How well do first-principles methods describe B1 PbTe?

Highest zone-center phonon (calculated without LO-TO splitting). Measurements give 31.7 cm⁻¹ (a transverse optical mode, at 300 K) and 31.69 cm⁻¹ (300 K, zone-centre TO phonon). Calculations give 38.9 cm⁻¹ with OFR2, 27.7 cm⁻¹ with HSEsol, 35.58 cm⁻¹ with AM05, 26.69 cm⁻¹ with PBE, 20.95 cm⁻¹ with HSE06, 52.85 cm⁻¹ with SG4, 47.81 cm⁻¹ with LDA, 31.7 cm⁻¹ with optB88-vdW, 40.7 cm⁻¹ with optB86b-vdW, 19.56 cm⁻¹ with r²SCAN, 35 cm⁻¹ with r2SCAN+rVV10, 44.77 cm⁻¹ with PBEsol, 44.37 cm⁻¹ with SevenNet-l3i5 (machine-learned potential) and 45.8 cm⁻¹ with HSE06+D3.

Poisson's ratio. Measurements give 0.26 and 0.27 (cubic, 293 K, polycrystal average from single-crystal data). Calculations give 0.242 with PBE, 0.237 with HSE06, 0.24 with PBE0, 0.246 with rev-vdW-DF2, 0.285 with PET-OMAD-S (machine-learned potential), 0.241 with HSEsol, 0.242 with LAK, 0.247 with PBEsol, 0.295 with PET-OMat-S (machine-learned potential), 0.247 with vdW-DF-cx, 0.235 with revPBE, 0.248 with LDA, 0.278 with PET-MAD-S 1.6 (machine-learned potential) and 0.244 with r²SCAN.

Electronic dielectric constant. In the lab it is 32.8 and 32.6 (rock-salt). Calculations give 24.6 with revPBE, 21.96 with HSE06, on the structure from r2SCAN+rVV10, 22.1 with r2SCAN+rVV10 with independent particles and HSE06's gap, on the r2SCAN+rVV10 structure, 22.1 with HSE06, 23.2 with r2SCAN+rVV10, 23.2 with r2SCAN, on the r2SCAN+D4 structure, 26.5 with PBE, 23.9 with HSEsol, 32.9 with LDA, 23.47 with r2SCAN+rVV10 and r2SCAN, 22.1 with r2SCAN+rVV10 shifted to the HSE06 gap, 23.45 with r²SCAN, 30.36 with PBEsol and 23.4 with r2SCAN+D3.

Mean speed of sound. Experiment gives 1.87 km/s (polycrystal, pulse-echo ultrasound), 1.924 km/s (ultrasonic pulse echo) and 1.814 km/s (polycrystal, 295 K, ultrasonic pulse-echo). Calculations give 2.04 km/s with r2SCAN+rVV10.

Debye temperature. Measurements give 135.2 K (rocksalt, overall value, powder X-ray diffraction), 130 K (calorimetric), 136 K (from elastic constants, ultrasonic wave velocity) and 125 K (cubic, single crystal). Calculations give 176 K with OFR2, 185.9 K with PBEsol, 186.2 K with MS2, 176 K with SCAN, 163 K with BLYP, 185 K with PBE0, 193.1 K with LDA, 166.5 K with SevenNet-l3i5 (machine-learned potential), 185 K with HSE06, 183.6 K with r²SCAN, 176.2 K with PBE, 159 K with PET-OMAD-S (machine-learned potential), 163 K with RPBE and 174 K with AM05.

Melting point. Experiment gives 917 °C, or 1190 K (maximum melting point). Calculations give 1141 K with PBEsol and 1233 K with r²SCAN.

Electron mobility at 300 K. Experiment gives 1700 cm²/(V s) (rock salt, 300 K), 1600 cm²/(V s) (single crystal, 295 K, Hall mobility, Hall effect), 1620 cm²/(V s) (fcc, 300 K) and 1400 cm²/(V s) (295 K). Calculations give 1456 cm²/(V s) with AMSET without the carriers' screening of phonons (r2SCAN's bands fitted to HSE06's, with spin-orbit coupling).

Cohesive energy. Experiment gives 465 kJ/mol, or 2.41 eV per atom (heats of formation). Calculations give 3.26 eV/atom with AFQMC on cohesion (with the RPA's size correction), 3.258 eV/atom with AFQMC, 3.07 eV/atom with the RPA on formation and cohesion (on r2SCAN's orbitals), 3.09 eV/atom with PBE, 3.25 eV/atom with diffusion Monte Carlo on cohesion (with LDA's fixed nodes), 3.05 eV/atom with r²SCAN and 3.29 eV/atom with r2SCAN+rVV10.

Grüneisen parameter at 300 K. Measurements give 2.03 (rocksalt, temperature-independent value, diffraction). Calculations give 2.67 with r2SCAN, quasi-harmonic to first order, 2.22 with r2SCAN+rVV10, 2.507 with PET-OMAD-S (machine-learned potential), 2.592 with PBE, 1.909 with LDA and 2.062 with PBEsol.

Direct gap. Measurements give 0.32 eV (smallest direct gap, rocksalt, 300 K, direct). Calculations give 0.71 eV with LDA (VWN), 1.62 eV with PBE0, 1.24 eV with GW (G0W0@r2SCAN), 1.09 eV with mBJ, 0.97 eV with GW (G0W0@PBEsol), 0.74 eV with PBE+D3, 1.03 eV with GW (G0W0@PBE), 1.01 eV with GW (G0W0@LDA), 1.50 eV with PBEsol0, 0.60 eV with SG4, 0.22 eV with WC+SOC, 1.78 eV with mTASK, on the r2SCAN+rVV10 structure, 1.15 eV with HSE06 and 0.65 eV with PBEsol.